DFT results

Zn4S2SeTe in Pm, (001) in-plane biaxial strain of -1.6% by DFT-PBEsol → volume per atom 22 Å³/atom
CuAgAl2Te4 in Aem2 by DFT-r2SCAN → ρ 5.241 g/cm^3, average nearest-neighbor distance ⟨d_NN⟩ 2.604 Å, cell length a 8.709 Å, lattice parameter b 8.676 Å, c 12.34 Å
IrPt4Ni3 in I4/mmm by DFT-PBEsol → volume per atom 13 Å³/atom
RaAgSF in P4/nmm by HSEsol → calculated E_g (direct) 2.143 eV, harmonic average of the effective mass of holes over crystal directions 0.765 m_e
Ta3Ni in Pm-3n by SevenNet-0 (machine-learned potential) → bulk modulus K 199 GPa
Pb3SiO in Pm-3m by DFT-HSE06 → calculated energy gap 0.0 eV
C2H6I5SeTa in Cmc21 by PET-OMat-S+D3(BJ) (machine-learned potential) → volume per atom 24 Å³/atom
C2H3AgClN in P21/m, at 1.5 GPa by rev-vdW-DF2 → m_e* 1.63 m_e
Mg2Hg3S2Te3 in Imm2, pressurized to 6 GPa by DFT-r2SCAN → cell length a 3.988 Å, lattice parameter b 5.604 Å, c 20.36 Å, ρ 8.008 g/cm^3, average nearest-neighbor distance ⟨d_NN⟩ 2.726 Å, mean Mg-site bond distance (CN = 6) 2.829 Å
RhNiCu3Al5 in P4mm by DFT-PBEsol → DOS within ~0.2 eV of E_F 0.311 states/eV per atom
Eu3MgPt4 in P4/mmm by DFT-PBEsol → spin polarization ratio near the Fermi energy 92.45 %, max. atomic spin moment m_s 6.652 Bohr magnetons
BaYMn4P4 in P4/mmm, pressurized to 3 GPa by HSE12s (remark: doubtful) → Voigt–Reuss–Hill shear modulus 31.29 GPa, polycrystalline Young's modulus (Hill) 81.17 GPa, C11 153.9 GPa, C12 46.89 GPa, C13 34.16 GPa, C33 87.90 GPa
In2TaNbO8 in P2, +1.2% biaxial strain in the (010) plane by PET-MAD-S 1.6 (machine-learned potential) → volume per atom 12 Å³/atom
Sc4RhCu2In in R-3m, pressurized to 16 GPa by DFT-r2SCAN → DOS within ~0.2 eV of E_F 0.560 states/eV per atom
wolframite-type InVO4 in P2/c, (100) in-plane biaxial strain of +2% by DFT-r2SCAN → harmonic average of the effective mass of holes over crystal directions 1.224 m_e, strain energy 6.527 meV per atom, average in-plane stress (tensile positive) 4.961 GPa
Te2SeSO8 in Cm, uniaxial ε_[010] = +1%, ε_⊥ = 0 by TASK → harmonic average of the effective mass of holes over crystal directions 3.493 m_e
InGa4PAs4 in R3m by GW (G₀W₀@r²SCAN) → calculated energy gap 1.1 eV
Hf2Zr2S7Se in P3m1, uniaxial strain ε = +1% along [0001] by HSE06+D3 → average strain perpendicular to the loading direction -0.024 %
TiZn2Al5 in C2/m, (010) in-plane biaxial strain of +1% by DFT-PBEsol → volume per atom 16 Å³/atom
C8H4N2S2 in P21/c by PET-OMAD-S+D3(BJ) (machine-learned potential) → lowest zone-centre optic mode frequency (negative when imaginary) 32.17 cm-1
MnPtNi4 in C2/m by MACE-MPA-0 (machine-learned potential) → formation energy from the elements -0.1 eV per atom
CuAlBr4 in I-4, at the lattice parameters of CuGaBr4 by r²SCAN-L → calculated energy gap 2.6 eV [experimental value: unstrained CuAlBr4 (P-42c): optical gap = 4.39 eV (powder, diffuse reflectance onset)]
PdGeS4 in P2/m by MS1 (remark: doubtful) → harmonic average of the effective mass of holes over crystal directions 1.056 m_e
CrPt6Sn in P4/mmm by BLYP+SOC → DOS within ~0.2 eV of E_F 0.958 states/eV per atom, max. atomic spin moment m_s 2.695 Bohr magnetons, largest absolute orbital contribution to an atom's magnetic moment 0.153 Bohr magnetons